rhombohedral MgCdSiGeO6 [R3, No. 146]
functional: r2SCAN meta-GGA
formation enthalpy: -2.20 eV per atom

W2NbCrN4 [P3m1], +2% biaxial strain in the (0001) plane
functional: DFT (PBEsol)
mean atomic volume: 9.9 Å³ per atom

hexagonal NbSeTe [P63mc, No. 186]
functional: MACE-MPA-0 (machine-learned potential)
remark: doubtful: it includes the strain energy of another functional's geometry
formation enthalpy: -0.66 eV per atom

trigonal AuScAsCl [P3m1, No. 156], on the lattice of AuInAsCl
functional: rev-vdW-DF2
average nearest-neighbour interatomic distance: 2.601 Å
mean distance between the scandium site and the 4 closest atoms: 2.715 Å

tetragonal W6RuPt [P4/mmm, No. 123]
functional: MACE-MPA-0 (machine-learned potential)
bulk modulus B_0: 272 GPa

γ-Si3N4
functional: vdW-DF-C09
computed smallest direct gap: 3.258 eV
lab value: band gap = 4.8 eV (cubic spinel, powder, soft X-ray absorption and emission spectroscopy)

tetragonal Cs2ScAgCl6 [P4/mmm, No. 123]
functional: DFT (PBEsol)
remark: doubtful
electron effective mass: 3.31 mₑ

rutile SnO2, -3% uniaxial strain along [001]
functional: PET-OMat-S (machine-learned potential)
softest optical mode frequency at q = 0 (negative if unstable): 99.56 cm^-1